Relaxed structures from a DFT study of Be on Pb's site in Pb2ZrTiO6 (R3m)

They can include metastable forms and reference structures, such as a clean host or a free molecule. Learned potentials proposed many of the starting structures, and made any amorphous part.

A periodic cell (36 O, 12 Pb, 6 Ti and 6 Zr atoms), relaxed in DD-RSH-CAM with forces of up to 0.14 eV/Å left:
60
Lattice="5.7339 -6.621 -4.7477 -2.867 8.2762 -4.7477 5.7339 6.621 4.7477" pbc="T T T"
O 4.192 2.462 -7.642
Ti 2.905 1.651 -6.238
O 5.732 -1.656 -5.339
O 4.278 0.838 -5.322
O 2.874 3.305 -5.337
O 1.414 5.804 -5.324
O 4.304 5.798 -5.327
O 7.156 5.806 -5.34
Pb 2.869 -1.624 -4.724
Pb 5.745 3.29 -4.726
Pb -0.008 3.355 -4.734
Pb 2.906 8.275 -4.732
Zr 5.759 -0.02 -3.871
Zr 2.884 4.96 -3.868
Zr 8.596 4.982 -3.86
O 4.192 -0.852 -2.885
O 7.239 -0.895 -2.88
O 5.68 1.736 -2.892
O 1.316 4.123 -2.889
O 4.359 4.06 -2.878
O 7.074 4.062 -2.885
O 2.826 6.711 -2.89
O 8.585 6.729 -2.885
O 1.516 9.046 -2.879
O 4.226 9.026 -2.896
O 7.217 9.031 -2.887
Pb 5.862 -3.327 -2.408
Pb 3.022 1.656 -2.413
Pb 8.647 1.716 -2.398
Pb 0.115 6.57 -2.411
Pb 5.783 6.737 -2.4
Ti 2.902 -1.658 -1.486
Ti 8.616 -1.632 -1.491
Ti 0.034 3.296 -1.481
Ti 5.756 3.351 -1.486
Ti 2.877 8.301 -1.491
O 2.863 -0.006 -0.585
O 8.586 -0.007 -0.591
O 1.409 2.501 -0.573
O 4.298 2.488 -0.582
O 7.152 2.49 -0.592
O 10.036 2.478 -0.586
O 5.721 4.955 -0.576
O 7.173 7.444 -0.582
O 1.441 7.457 -0.576
O 4.294 7.463 -0.593
O 2.867 9.921 -0.586
O 4.301 12.414 -0.581
Pb 0.025 0.024 0.015
Pb 2.913 4.957 0.02
Zr 2.897 1.644 0.877
Zr 8.617 1.68 0.881
Zr 5.741 6.651 0.888
O 2.827 3.399 1.86
O 8.568 3.416 1.865
O 4.217 5.731 1.863
O 7.216 5.721 1.859
O 5.702 8.393 1.868
O 4.346 10.705 1.86
Pb 5.792 3.38 2.351
